compound & space group & system & functional & remark & result & measured \\
\hline
Hf₂S₃Se & Pm & - & DFT (LDA) & doubtful: it includes the strain energy of another functional's geometry & formation energy -1.61 eV per atom & - \\
SbN₉ & R3̄ & pressure: 1 GPa & HSE06+D3 & - & energy at which optical absorption first reaches 10 per micrometre 4.767 eV; reflectance at 589 nm 12.62 %; 589 nm refractive index 2.102; 589 nm extinction coefficient 0.000; 193 nm refractive index 1.825; 193 nm extinction coefficient 1.153 & - \\
CdTaI₄ & C2/m & - & r2SCAN+D3(BJ) & doubtful: the cells may be in different spin or electronic states, so their differences needn't come from the stated change & formation energy -0.52 eV per atom & - \\
NbTaO & P4mm & - & N12-SX & - & electronic density of states near the Fermi level (within about 0.2 eV) 0.401 states/eV per atom & - \\
wolframite InTaO4 & P2/c & +1% biaxial strain in the (010) plane & DFT-PBEsol & - & 50th-percentile optical transition energy 7.109 eV; E(ε) − E(0) 1.939 meV/atom; mean in-plane normal stress in the tension-positive convention 2.805 GPa & - \\
CaCoNi2Ga4 & R-3m & +0.75% biaxial strain in the (10-10) plane & MVS & - & electronic density of states near the Fermi level (within about 0.2 eV) 0.475 states/eV per atom & - \\
SnPb₆O₈ & Fm3̄m & - & DFT-PBEsol & - & frequency of the lowest Γ-point optical mode (negative values denote imaginary frequencies) -200.5 cm^-1 & - \\
GaCr₂VO₆ & R3 & - & DFT-PBEsol & not the ground state & formation energy -2.04 eV per atom & - \\
Cu₂CaO₂ & I4₁/amd & - & DFT (LDA) & - & volume 12.3 Å³ per atom & - \\
Sn₂MgSrO₆ & R3 & - & DFT-HSE06 & - & electron effective mass m* 0.32 m_0 & - \\
samarium oxybromide & R3̄m & - & DFT-PBEsol & - & formation energy -2.72 eV per atom & SmOBr (P4/nmm): formation enthalpy -941.3 kJ/mol (with estimated heat capacities, at 298 K, by Knudsen effusion) \\
Pb₂Si₅C & P3m1 & keeping the Sn₂Si₅C lattice & DFT-HSE06 & - & electronic density of states near the Fermi level (within about 0.2 eV) 0.193 states/eV per atom & - \\
Ag₇PrO₁₂ & Im3̄ & - & DFT-r2SCAN & - & volume 12.1 Å³ per atom & - \\
TlY₃ & Pm3̄m & +1.5% (111) biaxial strain & SevenNet-0 (machine-learned potential) & - & E(ε) − E(0) 1.825 meV/atom; mean in-plane normal stress in the tension-positive convention 0.665 GPa & - \\
C₁₂H₈AgN₅O₃ & C2 & pressure: 2 GPa & r2SCAN+D3(BJ) & without LO-TO splitting & maximum zone-center phonon frequency (no LO-TO splitting) 3250 cm^-1 & - \\
GaY₂Sc₂N₅ & R3̄m & - & PBEsol0 & without LO-TO splitting & maximum zone-center phonon frequency (no LO-TO splitting) 665 cm^-1 & - \\
TaPtSe4 & P-3m1 & P-3m1 order with 50% unlike pairs & PET-OMat-S (machine-learned potential) & doubtful: it includes the strain energy of another functional's geometry & formation energy -0.50 eV per atom & - \\
La₆Sb₃PSe₂ & C2/m & - & MACE-MPA-0 (machine-learned potential) & without LO-TO splitting & maximum zone-center phonon frequency (no LO-TO splitting) 206 cm^-1 & - \\
Al₄ScN₅ & Immm & -3.6% (001) biaxial strain & DFT (LDA) & - & electron effective mass m* 0.46 m_0 & - \\
Ba2SiOSe3 & P21/m & - & DFT-PBEsol & - & formation energy -1.80 eV per atom & - \\
Fe2S3 & P21/m & - & DFT-PBEsol & - & net magnetization 0.04 μB per atom & - \\
Ba3MoO6 & C2/m & - & PET-MAD-S 1.6 (machine-learned potential) & without LO-TO splitting & maximum zone-center phonon frequency (no LO-TO splitting) 762 cm^-1 & - \\
LaPd5 & F-43m & on the lattice of LaCu5 & r2SCAN+SOC & - & electronic density of states near the Fermi level (within about 0.2 eV) 0.709 states/eV per atom & - \\
AlIn₇Sb₈ & Amm2 & -3% [010] uniaxial strain & r2SCAN0 & - & volume 33.1 Å³ per atom & - \\
lithium tetrachlorogallate & I4̄ & - & DFT-r2SCAN & doubtful: it relaxed to a cell whose proportions differ from the given one's by over 8% & volume 26.5 Å³ per atom & - \\
SnPtZr₆ & Pm3̄ & - & OFR2 & - & electronic density of states near the Fermi level (within about 0.2 eV) 0.953 states/eV per atom & - \\
Au₂CaGeS₂Se₂ & C2 & - & DFT-r2SCAN & doubtful: it includes the strain energy of another functional's geometry & formation energy -0.73 eV per atom & - \\
Cu₂Pd₃Mg & P3̄m1 & +1.5% (101̄0) biaxial strain & PET-OMAD-S (machine-learned potential) & - & volume 13.9 Å³ per atom & - \\
Cu₃Pd₂Co₂ & Imm2 & - & HSEsol & - & electronic density of states near the Fermi level (within about 0.2 eV) 0.293 states/eV per atom; spin polarization near EF -31.19 %; largest single-site spin moment (m_max) 2.394 μB & - \\
PdTl₂F₃Br & Amm2 & applied [001]–[100] shear of +4.5% & DFT-PBEsol & - & electron effective mass m* 0.84 m_0 & - \\
Cr₂TaTiN₄ & Pmm2 & pressure: 4.5 GPa & SCAN & doubtful & electronic density of states near the Fermi level (within about 0.2 eV) 0.401 states/eV per atom; spin polarization near EF -2.54 %; largest single-site spin moment (m_max) 2.476 μB & - \\
C₄H₁₂Cl₂CoN₂₀ & P4nc & - & BLYP+U & - & net magnetization 0.08 μB per atom & - \\